DFT results

In experiments on ScVO4 (I41/amd), the optical gap is 3.49 eV (77 K, lowest band of the luminescence excitation spectrum). Calculations on ScVO₄ [P2/c, No. 13] with rev-vdW-DF2+U yield a calculated minimum direct band gap of 2.497 eV.

With HSE06 hybrid DFT, we obtain for YAl₂CNO [R-3m, No. 166] a calculated minimum direct band gap of 1.962 eV.

With r2SCAN meta-GGA, we obtain for Cs3KAg2P2 [Pm] (remark: doubtful) a conduction-band effective mass of 0.45 m_0.

With optPBE-vdW, we obtain for Cs2RbKCl2F2 [P2/m] a conduction-band effective mass of 0.46 m_0.

Calculations on ScGaAlN₃ [Imm2, No. 44] with DFT (PBEsol) yield a lowest zone-centre optic mode frequency (negative when imaginary) of 162.2 cm-1, a relative permittivity ε_r (electronic contribution, averaged over directions) of 7.904 and a mean long-wavelength refractive index of 2.811.

Calculations on LiSr2CuBi2 [P-6m2] with HSE06 hybrid DFT (remark: doubtful: it includes the strain energy of another functional's geometry) yield an enthalpy of formation of -0.8 eV atom⁻¹.

With r2SCAN+SOC, we obtain for La₄Ga₂Pb₃Ge₃ [C2, No. 5] a density of states within about 0.4 eV of the Fermi energy of 0.452 states/eV per atom.

Experimentally, SiSe2 (Ibam) has a = 6.003 Å (quoted from Pearson's Handbook, on the paper's own axes). Experimentally, SiSe2 (Ibam) at ambient pressure has a density of 3.65 g/cm³. Calculations on SiSe₂ [Ibam, No. 72] (at 8 GPa) with HSE06+D3 yield a unit cell dimension a of 5.516 Å, a b-axis length of 8.303 Å, a cell length c of 5.629 Å, a ρ_calc of 4.793 g/cm3, an average distance from each atom to its closest neighbor of 2.246 Å and a min. Se–1NN distance of 2.246 Å.

Calculations on YCuIn [P6₃/mmc, No. 194] (on the lattice of ScCuIn) with HSE06 hybrid DFT yield a calculated E_g of 0.0 eV.

With DFT (PBEsol), we obtain for Hf₂NbC₂N [I4mm, No. 107] (on the lattice of Hf2ZrC2N) a product of resistivity and electron mean free path along the c direction of 17.53 10⁻¹⁶ Ω m².

With r2SCAN meta-GGA, we obtain for Ca₂PbWO₆ [C2/m, No. 12] an average volume per atom of 14 Å³ per atom.

With r2SCAN+SOC, we obtain for MgZr₃N [Pmmm, No. 47] an enthalpy of formation of -0.8 eV atom⁻¹.

With r2SCAN meta-GGA, we obtain for Co2N [Pnnm] (+3.6% shear strain between [010] and [100]) (remark: without LO-TO splitting) an ω_max(Γ) of 667 cm-1.

Calculations on ordered CdS₀.₂₅Se₀.₅Te₀.₂₅ [R3m, No. 160] (-1% biaxial strain in the (10-10) plane) with HSE06 hybrid DFT yield a calculated E_g of 0.8 eV.

With r2SCAN+D3(BJ), we obtain for ordered TlGaSe₁.₅Te₀.₅ [R3m, No. 160] an average volume per atom of 29 Å³ per atom.

Calculations on CaYNi₂ [P4/mmm, No. 123] (on the lattice of CaYPt2) with DFT (PBEsol) (remark: without LO-TO splitting) yield an ω_max(Γ) of 196 cm-1.

With r2SCAN+D3(BJ)-ATM, we obtain for ordered LiGaS₀.₅Te₁.₅ [C2, No. 5] a conduction-band effective mass of 0.48 m_0.

Calculations on ordered GaP₀.₄As₀.₂Sb₀.₄ [I-4m2, No. 119] with HSE06 hybrid DFT yield a conduction-band effective mass of 0.08 m_0.

Calculations on SnSi₂ [I4₁/amd, No. 141] (-0.8% biaxial strain in the (110) plane) with GFN1-xTB (tight binding) yield an average volume per atom of 25 Å³ per atom.

Calculations on ZrNbRe2 [P4/mmm] (+2.25% shear strain between [100] and [001]) with PET-OMAD-S (machine-learned potential) yield a total energy per atom referenced to zero strain of 1.922 meV per atom and a shear component of the stress tensor of 1.675 GPa.

With HISS, we obtain for Ir6Zn3ZrAl2 [Immm] (-0.75% biaxial strain in the (100) plane) a calculated E_g of 0.0 eV.

Calculations on Ca₆ZrSe₈ [Fm-3m, No. 225] (-1.5% biaxial strain in the (001) plane) with DFT (PBEsol) yield a total energy per atom referenced to zero strain of 4.408 meV per atom and an average of the two in-plane principal stresses (tension taken as positive) of -1.854 GPa.

Calculations on Na₂TlInBr₄ [P2/m, No. 10] (+1.5% uniaxial strain along [100]) with DFT-LDA yield a total energy per atom referenced to zero strain of 0.313 meV per atom and a stress along the uniaxial loading direction (positive for tension) of 0.237 GPa.

Calculations on CsNa₂Bi [Pmmn, No. 59] (at 3 GPa) with PET-OMAD-S (machine-learned potential) (remark: doubtful: the result may have an error that comes from the set-up or the analysis) yield a lowest zone-centre optic mode frequency (negative when imaginary) of 40.30 cm-1.

With MS1, we obtain for LaRuGe [P6₃/mmc, No. 194] a density of states within about 0.2 eV of the Fermi energy of 0.706 states/eV per atom.

With r2SCAN meta-GGA, we obtain for Cu3Au-type TiIr₃ a density of states within about 0.2 eV of the Fermi energy of 0.654 states/eV per atom, a mean Fermi speed of 4.853 10⁵ m/s, a G_Hill of 186.3 GPa, a Young's modulus (Voigt–Reuss–Hill average) of 468.2 GPa, a c11 of 484.3 GPa and a c12 of 238.8 GPa.

With r2SCAN meta-GGA, we obtain for ordered Ta₀.₅Nb₁.₅CP [P3m1, No. 156] an enthalpy of formation of -0.9 eV atom⁻¹.

Calculations on Ca₂RhPt₃ [R-3m, No. 166] with r2SCAN meta-GGA yield an enthalpy of formation of -0.9 eV atom⁻¹.

With PBEsol+DMFT, we obtain for CrSnGe [I4mm, No. 107] a max. long-lived d moment (PM state) of 0.529 Bohr magnetons, a highest instantaneous on-site magnetic moment of the d electrons of 2.081 Bohr magnetons and a quasiparticle mass enhancement of 1.509.

Calculations on LaV2Si2C [P4/mmm] with r2SCAN meta-GGA yield an enthalpy of formation of -0.7 eV atom⁻¹.

With WC, we obtain for Ta₅ZrCN₂ [P3m1, No. 156] a density of states within about 0.2 eV of the Fermi energy of 0.380 states/eV per atom.

Calculations on BaSr₂TiSn₂O₉ [P3m1, No. 156] with DFT (PBEsol) yield an average volume per atom of 13 Å³ per atom.